Computed values

NiSn (space group Pm-3m) by SevenNet-l3i5 (machine-learned potential) => atomic volume 16.5 A^3/atom [lab value: NiSn (P63/mmc): volume 18.18 Å³/atom (diffraction)]
Sb2S2Te (space group I4/mmm), at 8 GPa by DFT-PBE => atomic volume 23.2 A^3/atom
Pb3ZrTi2O9 (space group Cmmm) by DFT-r2SCAN => atomic volume 13.0 A^3/atom
zinc-blende BP, +3% uniaxial strain along [111] by PBE+D3(BJ) => atomic volume 11.8 A^3/atom [lab value: unstrained BP (F-43m): volume 11.77 Å³/atom (diffraction)]
rock-salt CsCl (space group Fm-3m, no. 225) by MACE-MPA-0 (machine-learned potential) => atomic volume 43.7 A^3/atom [lab value: volume 43.24 Å³/atom (diffraction)]
Na₂TaNbO₆ (space group Amm2, no. 38) by DFT-PBEsol => atomic volume 16.5 A^3/atom
MgB2ZrO6 (space group R-3) by DFT-PBE => atomic volume 10.2 A^3/atom
IrCuAs₂I₂ (space group P2₁/c, no. 14) by PBE+D3(BJ) => atomic volume 21.4 A^3/atom
SrPbTi₂O₆ (space group I-42m, no. 121), at 4 GPa by MACE-MPA-0 (machine-learned potential) => atomic volume 12.1 A^3/atom
Ga₄Te₂SeS (space group P3m1, no. 156), +2.4% biaxial strain in the (0001) plane by PBEsol+D3(BJ) => atomic volume 25.6 A^3/atom
GaAlN2 (space group P3m1), P3m1 order with 17% unlike pairs by DFT-PBE => atomic volume 11.2 A^3/atom
TiNbB₂ (space group P4/mmm, no. 123) by DFT-PBE => atomic volume 11.9 A^3/atom
Pb₂ZrHfO₆ (space group Cm, no. 8) by SevenNet-l3i5 (machine-learned potential) => atomic volume 15.0 A^3/atom
BaSr₂Zr₃O₉ (space group P4/mmm, no. 123) by DFT-PBEsol => atomic volume 14.3 A^3/atom
Fe₅Co₃PtNi (space group Amm2, no. 38), +1% biaxial strain in the (001) plane by DFT-PBEsol => atomic volume 11.4 A^3/atom
Mo2Fe (space group Fmmm), +3% uniaxial strain along [001] by PET-OMat-S (machine-learned potential) => atomic volume 14.6 A^3/atom